Calculated properties

[PBEsol] SrSbBiO6 (space group P312), uniaxially strained by -1.5% along [11-20]: volume = 15.2 Å³/atom
[r²SCAN-L] CrB-type ScSi: volume = 17.9 Å³/atom
[LDA] Ta4NbN5 (space group P-6m2): volume = 10.5 Å³/atom
[EAM (force field)] CuAl2-type Ta2Ni (space group I4/mcm): volume = 15.4 Å³/atom; vs measured: volume 15.69 Å³/atom (diffraction)